KAsF6 (R-3): theory against experiment

Highest zone-center phonon (calculated without LO-TO splitting). Calculations give 678 cm⁻¹ with r²SCAN, 682 cm⁻¹ with r²SCAN+rVV10 and 655.5 cm⁻¹ with GGA-PBEsol. Experiment gives 703 cm⁻¹ (powder, infrared absorption).

Volume. Calculations give 16.84 Å³/atom with MS-B86bl, 13.64 Å³/atom with optB88-vdW, 13.8 Å³/atom with r²SCAN, 13.71 Å³/atom with PET-MAD-S 1.6 (machine-learned potential), 13.38 Å³/atom with PET-MAD-S 1.6+D3(BJ) (machine-learned potential), 13.19 Å³/atom with r²SCAN+rVV10, 12.96 Å³/atom with LAK, 15.32 Å³/atom with PET-OMat-S (machine-learned potential), 12.3 Å³/atom with DFT-LDA, 15.24 Å³/atom with SevenNet-0 (machine-learned potential) and 14.34 Å³/atom with GGA-PBEsol. In the lab it is 14.17 Å³/atom (291 K, diffraction).

Lattice constant a. Calculations give 7.304 Å with r²SCAN and 7.401 Å with GGA-PBEsol. Measurements give 7.39 Å (single crystal, single-crystal XRD) and 7.348 Å (291 K, diffraction).

Lattice constant c. Calculations give 7.217 Å with GGA-PBEsol and 7.17 Å with r²SCAN. Experiment gives 7.32 Å (single crystal, single-crystal XRD).